NbHfCaNaO6 (F-43m) was studied in DFT-HSE06, where its theoretical band-gap energy equals 3.95 eV.
Within SevenNet-0+D3(BJ) (machine-learned potential), TaBiBa2O6 (R-3) (-1.6% biaxial strain in the (0001) plane) is found to have a lowest zone-center optical phonon frequency (negative if imaginary) of -56.13 1/cm.
HfSiO4 (F-43m) was studied in DFT-PBE (remark: without LO-TO splitting), where its highest-frequency Γ mode without LO–TO splitting equals 1055 1/cm. As measured, HfSiO4 (I41/amd) has a highest zone-centre phonon of 1022 cm⁻¹ (powder, Raman spectroscopy).
rock-salt HfN was studied in AM05, where its bulk modulus K equals 294 GPa. When HfN (Fm-3m) is measured, the bulk modulus is 260 GPa.
Within DFT-PBE, HgCd2SeTe2 (P3m1) is found to have a volume of 34.0 Å^3/atom.
MoSn3Se4Te4 (P3m1) was studied in rev-vdW-DF2, where its volume equals 26.9 Å^3/atom.
Within DFT-PBEsol, Ru2SrBaO6 (Imm2) is found to have a DOS within ~0.2 eV of E_F of 0.508 states/eV per atom and a spin polarization near the Fermi level of -11.16 %.
Within AM05, B2 RhAl (Pm-3m) is found to have a DOS within ~0.2 eV of E_F of 0.260 states/eV per atom, a G_VRH of 102.4 GPa, an aggregate Young's modulus Y (VRH) of 264.5 GPa, an elastic constant C11 of 314.3 GPa, an elastic constant C12 of 160.2 GPa and an elastic constant C44 of 123.8 GPa.